At the GGA-PBEsol level, Pb2MgHgTe4 (Cmmm) shows a calculated band-gap energy of 0.00 eV.
According to GW (G0W0@HSE06), Sc2Mg3O6 (R3m, rhombohedral) has a calculated band-gap energy of 5.55 eV.
At the HSE level, Sc2O3 (R-3c, rhombohedral) shows a calculated band-gap energy of 6.06 eV. Experimentally, Sc2O3 (Ia-3) has a band gap of 5.7 eV.
At the HSEsol level, InGa5N6 (P2/m, monoclinic) (lattice fixed to that of Sc5InN6) (remark: doubtful: a control may not isolate what it is meant to, or may not be quite as described) shows a calculated band-gap energy of 0.94 eV.
At the HSE level, rock-salt CdTe (Fm-3m) (-1.5% biaxial strain in the (111) plane) shows a calculated band-gap energy of 0.00 eV. As measured, unstrained CdTe (F-43m) has a band gap of 1.5 eV (bulk).
At the HSE level, Nb13LiO33 (C2/m, monoclinic) shows a calculated band-gap energy of 3.29 eV.
According to HSEsol, Ru6Ag6CuNi3 (Fmm2) (+6.75% shear strain between [001] and [100]) has a calculated band-gap energy of 0.00 eV.
At the LDA level, GeSbTe3 (P21/m) (+0.75% shear strain between [010] and [100]) shows a calculated band-gap energy of 0.00 eV.
At the LDA level, zinc blende AlN (+4.5% shear deformation between [110] and [001]) shows a calculated band-gap energy of 3.00 eV. Measurements on unstrained AlN (zinc blende, F-43m) find a band gap of 5.34 eV (indirect).
According to GGA-PBEsol, monoclinic BaBiO3 (C2/m) (+1.8% shear strain between [010] and [100]) (remark: doubtful: the gap is so narrow that the bands may be crossed or inverted) has a calculated band-gap energy of 0.02 eV.
According to HSE06@PBE, Ag2AlGaSe4 (I-4) (+1.6% biaxial strain in the (001) plane) has a calculated band-gap energy of 1.76 eV.
At the CAM-B3LYP level, Cd5Mg3Se6Te2 (R3m) shows a calculated band-gap energy of 3.42 eV.
At the HSE level, ZnGa2SiO6 (P-6m2) (at 2 GPa) shows a calculated band-gap energy of 0.32 eV.
According to GGA-PBEsol, AgMgRbTe2 (Cmme, orthorhombic) has a calculated band-gap energy of 2.07 eV.
According to HSE06+D3, Zr2HfS5Te (P1, triclinic) (-1% isotropic strain within the (001) plane) has a calculated band-gap energy of 1.23 eV.
According to HSE, Nb2Ti (Cmcm, orthorhombic) (-2% isotropic strain within the (100) plane) has a calculated band-gap energy of 0.00 eV.
At the GGA-PBEsol level, CuPdRh6 (C2/m, monoclinic) (+1.5% biaxial strain in (001), no Poisson relaxation) shows a calculated band-gap energy of 0.00 eV.
According to rMS-RPBEl, BaAu2SnTe3Se (P1) (remark: doubtful: the gap is so narrow that the bands may be crossed or inverted) has a calculated band-gap energy of 0.12 eV.
According to HSE06+D3(BJ), VF4 (P21/c, monoclinic) (alternating spin-up and spin-down (001) planes) has a calculated band-gap energy of 4.01 eV.
According to GGA-PBEsol, layered NbLiO2 (+3% uniaxial deformation along [1-100]) has a calculated band-gap energy of 1.36 eV.
According to r2SCAN+rVV10, Bi2Pb2S5 (P3m1, trigonal) (P3m1 ordering, 36% unlike pairs) (remark: doubtful: the gap is so narrow that the bands may be crossed or inverted) has a calculated band-gap energy of 0.12 eV.
At the HSE level, CaBaGeS4 (P21/m, monoclinic) (-2% uniaxial deformation along [100]) shows a calculated band-gap energy of 3.57 eV.
At the AM05 level, Al3Co4Ge (P4/mmm, tetragonal) (at a pressure of 10 GPa) shows a calculated band-gap energy of 0.00 eV.
According to HSEsol, Au7Si2 (P-3m1, trigonal) has a calculated band-gap energy of 0.00 eV.
According to r²SCAN, BaSrRhGe (R3m) (-2% biaxial strain in the (0001) plane) has a calculated band-gap energy of 0.00 eV.
At the AM05 level, Sc2Cu6Ge (C2/m) (+1.5% uniaxial strain along [100]) shows a calculated band-gap energy of 0.00 eV.
At the vdW-DF level, AlOsNbMg (F-43m, cubic) shows a calculated band-gap energy of 0.31 eV.
According to HISS, Zr5Al15La3O37 (Cc, monoclinic) (lattice fixed to that of La3Al15Ti5O37) (remark: doubtful: the cells may differ in a second way, such as a distortion that only some of them made, so their differences needn't come from the stated change) has a calculated band-gap energy of 6.22 eV.
According to GGA-PBEsol, Y4CNS2 (P2/m) (+0.8% biaxial strain in the (001) plane) has a calculated band-gap energy of 0.00 eV.
According to sX-LDA, Sn2GeSe6 (P-3m1, trigonal) has a calculated band-gap energy of 0.40 eV.
According to PBEsol+D3(BJ), MgGeO3 (P21/m) (at 2 GPa) has a calculated band-gap energy of 3.32 eV. As measured, MgGeO3 (Pbca) at ambient pressure has an optical gap of 5.68 eV (polycrystal, 295 K, diffuse reflectance).
At the LDA level, C26H16O2 (P21/c, monoclinic) (+3% isotropic strain within the (010) plane) shows a calculated band-gap energy of 1.89 eV.